At the r²SCAN level, RbNaCdO2 [C2/c, monoclinic] shows a ΔHf of -1.31 eV atom⁻¹.
According to r²SCAN, GaHf3N2 [P6_3/mmc, hexagonal] has a ΔHf of -1.43 eV atom⁻¹.
According to r²SCAN, NaPtPb2 [Cmcm, orthorhombic] has a ΔHf of -0.35 eV atom⁻¹.
At the r²SCAN level, Nd6UO12 [R-3, rhombohedral] shows a ΔHf of -3.67 eV atom⁻¹.
According to r²SCAN+U, La3AlO6 [Cmc2_1, orthorhombic] has a ΔHf of -3.72 eV atom⁻¹.
At the r²SCAN level, HfZrN [P3m1, trigonal] shows a ΔHf of -1.35 eV atom⁻¹.
According to r²SCAN+U, Cu3InO6 [Cmmm] has a ΔHf of -0.86 eV atom⁻¹.
At the r²SCAN level, NiB4 [R-3m, rhombohedral] shows a ΔHf of -0.03 eV atom⁻¹.
At the r²SCAN level, SrCaGe [Pnma, orthorhombic] shows a ΔHf of -0.73 eV atom⁻¹.
At the HSE06 level, Li3FeIn2O6 [Fddd, orthorhombic] shows a ΔHf of -1.80 eV atom⁻¹.
According to r²SCAN+rVV10, ZnIn2SnP4 [I-4, tetragonal] has a ΔHf of -0.31 eV atom⁻¹.
At the r²SCAN+rVV10 level, alacranite (As8S9) shows a ΔHf of -0.16 eV atom⁻¹.
According to r²SCAN+rVV10, NaBeAsO4 [I-4, tetragonal] has a ΔHf of -2.12 eV atom⁻¹.
According to GGA-PBEsol, LaRhIn [P-62m, hexagonal] has a ΔHf of -0.71 eV atom⁻¹.
According to r²SCAN, Sc3Co8Sn [P3m1] (no spin) has a ΔHf of -0.05 eV atom⁻¹.
According to r²SCAN, Ti3PtN [R-3c] has a ΔHf of -1.36 eV atom⁻¹.
According to r²SCAN, ordered Ge0.125Si0.875 [P-43m, cubic] has a ΔHf of 0.00 eV atom⁻¹.
According to HSE06, InAl2N3 [Cmc2_1, orthorhombic] has a ΔHf of -0.97 eV atom⁻¹.
At the r²SCAN level, ScRh2Sn2 [Pmmn, orthorhombic] shows a ΔHf of -0.77 eV atom⁻¹.
At the r²SCAN level, Heusler Co2MnSn shows a ΔHf of -0.13 eV atom⁻¹. As measured, it has a formation enthalpy of -62.5 kJ/mol (give or take 0.029, at 298 K, by direct synthesis calorimetry).
At the GGA-PBEsol level, Nb2Cr2C3 [P4/mmm] shows a ΔHf of -0.14 eV atom⁻¹.
According to r²SCAN+U, CaCo2O4 [I4_1/a, tetragonal] has a ΔHf of -1.78 eV atom⁻¹.
According to r²SCAN, As2Se5 [P2_1/c, monoclinic] has a ΔHf of -0.06 eV atom⁻¹.
According to r²SCAN, Sr2GaSn3 [P6_3/mmc, hexagonal] has a ΔHf of -0.56 eV atom⁻¹.
At the r²SCAN level, Dy3NiSi2 [Pnma, orthorhombic] shows a ΔHf of -0.82 eV atom⁻¹.
At the r²SCAN level, elpasolite Rb2NaAlF6 shows a ΔHf of -3.46 eV atom⁻¹.
At the r²SCAN+rVV10 level, CuInGeSe4 [I-4] shows a ΔHf of -0.45 eV atom⁻¹.
According to vdW-DF-cx, Ge2Te3 [R-3m] has a ΔHf of -0.04 eV atom⁻¹.
According to r²SCAN, Mg2RuO4 [P4_122, tetragonal] has a ΔHf of -2.19 eV atom⁻¹.
According to r²SCAN, CdGa2O4 spinel has a ΔHf of -1.86 eV atom⁻¹. Experiment gives it a formation enthalpy of -324.1 kcal/mol, or -2.008 eV/atom (298 K).
At the r²SCAN+U level, Ba3Ti4O9 [C2, monoclinic] shows a ΔHf of -3.14 eV atom⁻¹.
At the r²SCAN+rVV10 level, Th2Cu2Sn [Cmmm, orthorhombic] shows a ΔHf of -0.40 eV atom⁻¹.